Calculated properties

1. Hf2GeSb (P6_3/mmc, no. 194): DFT-r2SCAN Sb 5s orbital occupancy per atom 1.5, band center ε_5s − EF of occupied Sb states -9.84 eV, Sb 5p orbital occupancy per atom 3.6, band center ε_5p − EF of occupied Sb states -3.10 eV
2. Rb4BiPa3O12 (Im-3m): DFT-r2SCAN energy above the convex hull 5 meV atom⁻¹, cohesive energy 5.76 eV atom⁻¹, D_calc 7.29 g/cm^3, DFT+SOC formation energy -2.831 eV atom⁻¹
3. TlFeS2 (C2/m): DFT-r2SCAN average iron spin moment with its induced spin polarisation included 3.98 Bohr magnetons
4. intermetallic LaCu2Zn3 (P6/mmm, no. 191): DFT-r2SCAN width of the hyperbolic region 0.00 eV, absorptive part ε2 of the interband dielectric function averaged from 800 to 2500 nm 43
5. potassium neptunium molybdenum oxide K2NpMoO6 (I4/mmm, no. 139): r2SCAN+U electric field gradient Vzz at K 0.106 ×10²¹ V/m², asymmetry parameter of the electric field gradient at K 0.00, magnitude of CQ(K) 0.155 MHz, highest pure quadrupole resonance frequency of potassium 0.077 MHz, electric field gradient Vzz at Mo -6.55 ×10²¹ V/m², asymmetry parameter of the electric field gradient at Mo 0.00
6. Ag3BrCl2 (Cc, no. 9): DFT-HSE06 calculated electronic band gap 2.34 eV
7. CeOCl (P4/nmm, no. 129): r2SCAN+U Cl 3p orbital occupancy per atom 5.4, band center ε_3p − E_VBM of occupied Cl states -4.57 eV
8. niobium vanadium boride Nb2VB6 (P6/mmm, no. 191): DFT-r2SCAN DOS at EF 0.29 per eV per atom
9. cerium scandium silicide CeScSi (I4/mmm, no. 139): DFT-r2SCAN volume per atom 24.7 Å^3/atom; vs experimental value: volume 24.26 Å³/atom (diffraction)
10. LuHPo (P-6m2): DFT-r2SCAN calculated direct gap Eg^dir 1.88 eV, calculated E_gap with SO coupling 1.17 eV
11. cesium protactinium phosphide CsPaP2 (R-3m, no. 166): r2SCAN+rVV10 DOS effective mass md* of the conduction band 16 m₀, effective density of states in the conduction band at 300 K 1.6e+21 cm^-3, energy distance from the lowest conduction band to the next 0.08 eV, hole mass 1.3 m₀, density-of-states mass md* for holes 9.0 m₀, VB effective density of states at 300 K 6.8e+20 cm^-3
12. intermetallic Ba2ZnIn3 (Cm, no. 8): DFT-r2SCAN CIE L* 79, CIE a* 0.00, CIE 1976 b* coordinate -2, C* value in CIELAB color space 2